{"compound": "GaMgSc", "space_group": "P31m", "system": "v_{Ga} (q = 0) (next to 6 Mg and 3 Sc), 27-atom host supercell", "method": "r²SCAN", "density of states within about 0.4 eV of the Fermi level [states/eV per atom]": 0.437}
{"compound": "C₃N₄Zr₇", "space_group": "Cm", "system": "v_{C} (q = 0) (site 1 of 3), 42-atom supercell, elemental reference states", "method": "PET-OMat-S (machine-learned potential)", "formation energy [eV]": 1.4}
{"compound": "RbTlI2", "space_group": "R-3m", "system": "(10-10) surface, 8.7 Å film", "method": "r²SCAN", "electron affinity [eV]": 2.5}
{"compound": "InGaSSe", "space_group": "Cm", "system": "sheet, 3 layers", "method": "r2SCAN+D3(BJ)", "hole mass (harmonic mean over directions) [m_e]": 1.544}
{"compound": "Bi3Te2S", "space_group": "P-3m1", "system": "V substituting for Bi (next to 3 S), 1 in 18", "method": "r²SCAN", "remark": "doubtful: the moment doesn't fit the electron count, so bands are partly filled on this k-mesh", "net spin moment of the cell [μB]": 2.222, "largest spin moment on one atom [μB]": 1.998}
{"compound": "HfMgZr₆", "space_group": "P4/mmm", "system": "Ti_{Zr} (next to 4 Hf and 8 Zr), on 1 of 24 sublattice sites", "method": "r²SCAN", "lattice constant a [Å]": 4.493, "lattice constant c [Å]": 8.988, "mean distance from the doped site to its 12 nearest neighbours [Å]": 3.124, "change in volume per atom [%]": -0.891}
{"compound": "GeSi₅VW₂", "space_group": "I4mm", "system": "Ta_{V}, on 1 of 4 sublattice sites", "method": "PET-OMat-S (machine-learned potential)", "substitution energy [eV]": 0.1}
{"compound": "CdZn2S3", "space_group": "Imm2", "system": "neutral Zn-on-Cd antisite, 30-atom cell, from the pure elements", "method": "r2SCAN+D3(BJ)-ATM", "formation energy [eV]": -0.3}
{"compound": "Ba2Au3InGa4", "space_group": "P-4m2", "system": "neutral Au vacancy (5-fold site), 30-atom cell, from the pure elements", "method": "r2SCAN+SOC", "remark": "doubtful: it includes the strain energy of another functional's geometry", "formation energy [eV]": 2.0}
{"compound": "AgBa₂LiP₂", "space_group": "P-6m2", "method": "N12", "mean electron effective mass [electron masses]": 0.42}
{"compound": "ScTe₃", "space_group": "Cmcm", "system": "two-dimensional (2D) nanosheet, 2L", "method": "r2SCAN+D3(BJ)", "work function [eV]": 4.7}
{"compound": "CsH₆KSi(110) slab", "space_group": "F-43m", "system": "8.6 Å slab", "method": "HSE", "calculated band gap [eV]": 3.1}
{"compound": "Zn2SnSiN4", "space_group": "Pmn21", "system": "(110) surface, 8.4 Å film", "method": "HSE", "electron affinity [eV]": 3.5}
{"compound": "GeLa₃S₂(11-20) slab", "space_group": "P-3m1", "system": "6.4 Å slab", "method": "HSE", "calculated band gap [eV]": 0.0}
{"compound": "I", "space_group": "C2", "system": "Te substituting for I (site 3 of 4), 1 in 24", "method": "rVV10", "lattice constant a [Å]": 7.687, "lattice constant b [Å]": 4.477, "lattice constant c [Å]": 14.81, "mean distance from the doped site to its 2 nearest neighbours [Å]": 2.949, "change in volume per atom [%]": -0.434}
{"compound": "Fe₄MnNi₄Pt", "space_group": "P4mm", "method": "GGA-PBEsol", "lowest optical phonon at the zone centre (negative if imaginary) [cm⁻¹]": 61.00}
{"compound": "L12 GeNi₃", "system": "Pt_{Ge}, on 1 of 8 sublattice sites", "method": "r²SCAN", "lattice constant a [Å]": 3.544, "mean distance from the doped site to its 12 nearest neighbours [Å]": 2.543, "change in volume per atom [%]": 0.998}
{"compound": "AsSe₃Tl(100) slab", "space_group": "P2₁", "system": "19.1 Å slab", "method": "r²SCAN", "electron affinity [eV]": 3.8}
{"compound": "Rb2SnZn2Te4", "space_group": "C2/m", "system": "(010) surface, 4.4 Å film", "method": "HSE", "calculated smallest direct gap [eV]": 2.148}
{"compound": "Co₂RuTa", "space_group": "I4/mmm", "system": "v_{Ru} (q = 0), 32-atom supercell, elemental reference states", "method": "HSE", "remark": "doubtful: it includes the strain energy of another functional's geometry", "formation energy [eV]": 2.5}
{"compound": "AlPSi", "space_group": "Cm", "method": "r2SCAN+D4", "volume [Å³ per atom]": 20}
{"compound": "Ti3PdPt2Ge2Si", "space_group": "Amm2", "method": "GGA-PBEsol", "formation energy [eV per atom]": -0.9}
{"compound": "SrSO3", "space_group": "P21/m", "system": "(010) surface, 5.3 Å film", "method": "r²SCAN", "calculated band gap [eV]": 4.8}
{"compound": "Sn4BiAsP", "space_group": "P21/m", "method": "MACE-MPA-0 (machine-learned potential)", "remark": "doubtful: it relaxed to a cell whose proportions differ from the given one's by over 8%", "formation energy [eV per atom]": 0.0}
{"compound": "Cu₄Hf₁₀MoW", "space_group": "Cmmm", "method": "LDA", "remark": "doubtful: it includes the strain energy of another functional's geometry", "energy of mixing from Hf5MoCu2 and Hf5WCu2 in the I4/mmm structure [meV/atom]": -3.258}
{"compound": "CdHg₃Mg₄S₂Se₆", "space_group": "Cm", "method": "GGA-PBEsol", "remark": "doubtful: the gap is so narrow that the bands may be inverted", "hole mass (harmonic mean over directions) [m_e]": 0.148}
{"compound": "Cs2BaI4", "space_group": "C2/m", "method": "r²SCAN", "mean electron effective mass [electron masses]": 0.65}
{"compound": "chalcopyrite ZnGeP2", "space_group": "I-42d", "method": "r²SCAN", "lattice constant a [Å]": 5.448, "lattice constant c [Å]": 10.71, "experiment": "a = 5.465, c = 10.771 Å (chalcopyrite)"}
{"compound": "AgP2BiS6", "space_group": "P-1", "system": "Zr substituting for Bi, 1 in 4", "method": "r2SCAN+D3(BJ)", "calculated widest gap near the Fermi level [eV]": 1.098, "calculated gap between filled and empty levels [eV]": 0.424, "experiment": "undoped AgP2BiS6 (P-1): band gap = 1.7 eV (powder, 295 K, diffuse reflectance)"}
{"compound": "Ni₄P₂Ta(001) slab", "space_group": "P4₂/mnm", "system": "5.2 Å slab", "method": "r2SCAN+rVV10", "work function [eV]": 4.8}
{"compound": "Te₄VZr₂(110) slab", "space_group": "C2/m", "system": "11.2 Å slab", "method": "PBEsol+DMFT", "largest lasting moment of a d shell in the paramagnet [μB]": 3.139, "largest instantaneous moment of a d shell [μB]": 3.309}
{"compound": "Sc2In2TeSe3", "space_group": "R3m", "method": "r²SCAN", "density [g/cm³]": 5.189, "mean distance to the nearest neighbour [Å]": 2.846, "lattice constant a [Å]": 7.924, "lattice constant c [Å]": 24.15, "mean distance from Te to its 3 nearest neighbours [Å]": 2.958, "mean distance from Se to its 3 nearest neighbours [Å]": 2.722}